crystal, symmetry, theory, V(300 K) from an ML potential including phonons [Å^3/atom], measured
Al2SiO5, No. 58, "a learned potential, at 300 K with vibrations, on a structure that the potential relaxed and DFT didn't", 10.67, "volume 10.71 Å³/atom (295 K, diffraction)"
copper nickel oxide (Cu2NiO3), No. 59, "a learned potential, at 300 K with vibrations, on a structure that the potential relaxed and DFT didn't", 9.74, -
intermetallic LaZn9Al2, No. 141, "a learned potential, at 300 K with vibrations, on a structure that the potential relaxed and DFT didn't", 16.81, -